Within DFT-LDA, Si in Ia-3 (-1.5% uniaxial strain along [110]) is found to have an energy relative to the unstrained structure of 2.082 meV per atom and a σ (uniaxial, tension positive) of -2.509 GPa.
Within rSCAN, tetragonal potassium hexafluoroaluminate in I4/mmm (remark: doubtful: it includes the strain energy of another functional's geometry) is found to have a ΔE_f of -3.33 eV atom⁻¹. Experiment gives K3AlF6 (tetragonal, I41/a) a formation enthalpy of -3326.3 kJ/mol (298 K).
Within GGA-PBEsol, Pb2Bi2S7 in Imma is found to have an average volume per atom of 25.8 Å^3/atom.
Zn3InAlSe6 in R3 (+3% biaxial strain in the (0001) plane, other dimensions held) was studied in r2SCAN+D3(BJ), where its m_h* (harmonic average over directions) equals 0.541 mₑ.
rhombohedral Ti7Ni6 in R-3m (+1.5% (0001) biaxial strain, out-of-plane dimension fixed) was studied in BEEF-vdW, where its density of states N(E) averaged over approximately E_F ± 0.4 eV equals 1.298 states/eV per atom.
Within HSE, zincblende zinc telluride (sheared by +3.38% between the [110] and [001] axes) is found to have a m_e* of 0.11 mₑ. In experiments on unstrained ZnTe (F-43m), the electron mass is 0.13 m_e.
Within PET-MAD-S 1.6+D3(BJ) (machine-learned potential), trigonal Bi2Te2ICl in P3m1 is found to have a ΔE_f of -0.64 eV atom⁻¹.
CrB-type scandium monosilicide in Cmcm (+1% equibiaxial strain in (100)) was studied in vdW-DF3-opt1, where its density of states N(E) averaged over approximately E_F ± 0.2 eV equals 0.562 states/eV per atom and its avg. Fermi velocity v_F equals 4.032 10⁵ m/s.